Simulation summary

## Sn2Si2CGe3 (space group Pmm2)
DFT (LDA) results
average DOS within approximately ±0.2 eV of the Fermi level: 0.116 states/eV per atom
VRH shear modulus G: 50.07 GPa
Young's modulus (Voigt–Reuss–Hill average): 125.4 GPa
Poisson's ratio νH in the Hill approximation: 0.252
Vickers hardness predicted by an empirical model: 7.561 GPa
polycrystalline longitudinal sound velocity: 5.323 km/s

## Mo2Ru (space group P-3m1)
HSE12 results
average DOS within approximately ±0.2 eV of the Fermi level: 0.717 states/eV per atom

## NbMnGa (space group I4mm)
DFT-PBEsol results
average DOS within approximately ±0.2 eV of the Fermi level: 1.111 states/eV per atom
average band velocity magnitude at EF: 1.926 10⁵ m/s
spin polarization near the Fermi level: -3.34 %
VRH shear modulus G: 52.08 GPa
Young's modulus (Voigt–Reuss–Hill average): 142.6 GPa
elastic tensor component C11: 259.9 GPa

## KLiHgF6 (space group P312)
M11-L results
average DOS within approximately ±0.2 eV of the Fermi level: 1.137 states/eV per atom

## Ti2AgH2 (space group I4/mmm)
OFR2 results
average DOS within approximately ±0.2 eV of the Fermi level: 0.694 states/eV per atom

## W3Ru (space group Pm-3n)
rMS-RPBEl results
average DOS within approximately ±0.2 eV of the Fermi level: 1.022 states/eV per atom

## Y2ScZrP4 (space group P2/m)
WC results
average DOS within approximately ±0.2 eV of the Fermi level: 0.229 states/eV per atom

## FrPtF6 (space group R-3m), +1% biaxial strain in the (0001) plane
DFT-HSE06 results
remark: doubtful: the cell isn't fully relaxed
average DOS within approximately ±0.2 eV of the Fermi level: 0.658 states/eV per atom
E(ε) − E(0): -0.088 meV/atom
mean in-plane stress σ∥ (positive = tensile): 0.265 GPa

## VW2NbSi4 (space group Pmm2)
vdW-DF results
average DOS within approximately ±0.2 eV of the Fermi level: 0.553 states/eV per atom

## ZrTiNSe (space group P-6m2)
BEEF-vdW results
average DOS within approximately ±0.2 eV of the Fermi level: 0.445 states/eV per atom

## Nb2RuNi (space group P4/mmm)
HISS results
average DOS within approximately ±0.2 eV of the Fermi level: 0.670 states/eV per atom
average band velocity magnitude at EF: 6.092 10⁵ m/s

## PdPt2Pb2 (space group R-3m)
TPSS results
average DOS within approximately ±0.2 eV of the Fermi level: 0.571 states/eV per atom

## VPtNi (space group P-6m2)
DFT-r2SCAN results
average DOS within approximately ±0.2 eV of the Fermi level: 0.644 states/eV per atom
average band velocity magnitude at EF: 4.668 10⁵ m/s

## VWAgPt (space group Pmmm)
DFT-HSE06 results
average DOS within approximately ±0.2 eV of the Fermi level: 0.731 states/eV per atom
average band velocity magnitude at EF: 4.076 10⁵ m/s
VRH shear modulus G: 83.10 GPa
Young's modulus (Voigt–Reuss–Hill average): 223.2 GPa
Poisson's ratio νH in the Hill approximation: 0.343
polycrystalline longitudinal sound velocity: 4.829 km/s

## Ta3Mo3Sb2 (space group R32), on the lattice of V3Mo3Sb2
r²SCAN+SOC results
average DOS within approximately ±0.2 eV of the Fermi level: 0.437 states/eV per atom

## MgAgInAl (space group Cm), on the lattice of MgAgInGa
DFT-HSE06 results
average DOS within approximately ±0.2 eV of the Fermi level: 0.233 states/eV per atom
average band velocity magnitude at EF: 11.26 10⁵ m/s

## TaTi2C (space group P6_3/mmc), on the lattice of TaMo2C
DFT-PBEsol results
average DOS within approximately ±0.2 eV of the Fermi level: 0.878 states/eV per atom

## La3YO (space group Pm-3m), at 1 GPa
DFT-HSE06 results
average DOS within approximately ±0.2 eV of the Fermi level: 0.717 states/eV per atom

## La7In (space group Fm-3m), +3% uniaxial strain along [110]
DFT-PBEsol results
average DOS within approximately ±0.2 eV of the Fermi level: 1.284 states/eV per atom
E(ε) − E(0): 3.894 meV/atom
applied uniaxial stress (σ > 0 for tension): 1.326 GPa

## AgSn (space group P2_1/m)
DFT-PBEsol results
average DOS within approximately ±0.2 eV of the Fermi level: 0.364 states/eV per atom
average band velocity magnitude at EF: 9.589 10⁵ m/s

## Ti2N2Se (space group P-3m1)
WC results
average DOS within approximately ±0.2 eV of the Fermi level: 0.161 states/eV per atom

## SrCaLa4In2N2 (space group I4/mmm)
DFT-PBEsol results
remark: doubtful: the average over energy may be far from the value at the Fermi level itself, and can even change the other way
average DOS within approximately ±0.2 eV of the Fermi level: 0.551 states/eV per atom

## Pd3Ge (space group Pm-3m), on the lattice of Pd3Sn
mTASK results
average DOS within approximately ±0.2 eV of the Fermi level: 0.317 states/eV per atom
average band velocity magnitude at EF: 2.308 10⁵ m/s

## Lu2AsBi (space group R-3m), +1.2% biaxial strain in the (0001) plane
DFT-r2SCAN results
average DOS within approximately ±0.2 eV of the Fermi level: 0.129 states/eV per atom
E(ε) − E(0): 2.985 meV/atom
mean in-plane stress σ∥ (positive = tensile): 1.506 GPa

## Sc2NiZn (space group Amm2), on the lattice of Y2NiZn
WC results
average DOS within approximately ±0.2 eV of the Fermi level: 1.083 states/eV per atom
average band velocity magnitude at EF: 2.366 10⁵ m/s

## CoNi3Mn2 (space group P3m1)
DFT-r2SCAN results
average DOS within approximately ±0.2 eV of the Fermi level: 1.064 states/eV per atom
spin polarization near the Fermi level: -43.21 %
largest on-site spin moment: 3.257 μ_B

## L21 Co2FeAl, -2% biaxial strain in the (001) plane
rMS-RPBEl results
average DOS within approximately ±0.2 eV of the Fermi level: 0.206 states/eV per atom
average band velocity magnitude at EF: 7.442 10⁵ m/s
spin polarization near the Fermi level: 97.32 %
largest on-site spin moment: 2.787 μ_B
measured: CoFe0.5Al0.5 (Pm-3m): ordered moment 2.68 μB (film, 10 nm, for Fe, 300 K, XMCD sum rules)

## MgZr2Cu (space group P4mm)
rSCAN results
average DOS within approximately ±0.2 eV of the Fermi level: 0.557 states/eV per atom
average band velocity magnitude at EF: 3.959 10⁵ m/s

## BaRhSi3 (space group I4mm)
DFT-PBEsol results
average DOS within approximately ±0.2 eV of the Fermi level: 0.367 states/eV per atom
VRH shear modulus G: 54.15 GPa
Young's modulus (Voigt–Reuss–Hill average): 138.0 GPa
elastic tensor component C11: 162.2 GPa
elastic tensor component C12: 68.32 GPa
elastic tensor component C13: 72.15 GPa

## HfNb2N (space group P4/nmm)
DFT-HSE06 results
average DOS within approximately ±0.2 eV of the Fermi level: 0.618 states/eV per atom

## YTi2Fe3 (space group P4/mmm)
DFT (LDA) results
average DOS within approximately ±0.2 eV of the Fermi level: 0.746 states/eV per atom

## Mg3RhGa2 (space group Immm)
DFT-PBEsol results
average DOS within approximately ±0.2 eV of the Fermi level: 0.465 states/eV per atom